Computed values

orthorhombic cadmium stannate (Cd2SnO4) (Pbam, orthorhombic) | HSE | computed minimum direct energy gap 2.09 eV
CsIn5S8 (C2/m) | HSE | computed minimum direct energy gap 2.39 eV | computed E_gap with SO coupling 2.32 eV
rock-salt calcium telluride (Fm-3m, cubic) | HSE | computed minimum direct energy gap 3.51 eV
rhombohedral TiNb3O6 (R-3, rhombohedral) | HSE | computed minimum direct energy gap 1.53 eV
tetragonal Ga2SnTe (I-42d, tetragonal) | HSE | computed minimum direct energy gap 0.69 eV
rhombohedral Ba2SrTeO6 (R-3, rhombohedral) | HSE | computed minimum direct energy gap 5.45 eV | computed E_gap with SO coupling 5.34 eV
HgInPSe (R3m) | HSE | computed minimum direct energy gap 0.60 eV | computed E_gap with SO coupling 0.50 eV
tetragonal thallium metaborate (TlBO2) (P4_1, tetragonal) | HSE | computed minimum direct energy gap 3.79 eV
trigonal ZnAlSbTe (P3m1, trigonal) | HSE | computed minimum direct energy gap 1.51 eV | computed E_gap with SO coupling 1.29 eV
orthorhombic AgCu2PS4 (Pmn2_1, orthorhombic) | HSE | computed minimum direct energy gap 2.62 eV | computed E_gap with SO coupling 2.44 eV
tetragonal SnVO4 (I4_1md, tetragonal) | r2SCAN+U | computed minimum direct energy gap 1.24 eV | computed E_gap with SO coupling 1.23 eV
β-bismuth tetratitanate | HSE | computed minimum direct energy gap 4.02 eV | crystal density 6.33 g/cm3 | E_hull (compound itself excluded from the hull) 2 meV/atom; vs observed: Bi2Ti4O11 (C2/c): density 6.1 g/cm³ (single crystal, pycnometric)
monoclinic Ag2HgSnTe2Se2 (C2, monoclinic) | HSE | computed minimum direct energy gap 0.45 eV
orthorhombic lithium hafnate (Li2HfO3) (Cmmm, orthorhombic) | HSE | computed minimum direct energy gap 6.21 eV | computed E_gap with SO coupling 5.71 eV | crystal density 6.29 g/cm3 | E_hull (compound itself excluded from the hull) -22 meV/atom; vs observed: Li2HfO3 (Cc): density 6.54 g/cm³ (directly measured, not X-ray density)
alpha-Al4SiC4 | r2SCANh | computed minimum direct energy gap 2.74 eV | crystal density 3.05 g/cm3 | E_hull (compound itself excluded from the hull) 52 meV/atom; vs observed: smallest direct gap 3.2 eV (hexagonal wurtzite-type Al4SiC4, phase modulated spectroscopic ellipsometry), density 3.03 g/cm³ (hexagonal)
TlBiS2 (R-3m) | HSE | computed minimum direct energy gap 0.98 eV | crystal density 7.25 g/cm3 | E_hull (compound itself excluded from the hull) -16 meV/atom; vs observed: band gap 0.4 eV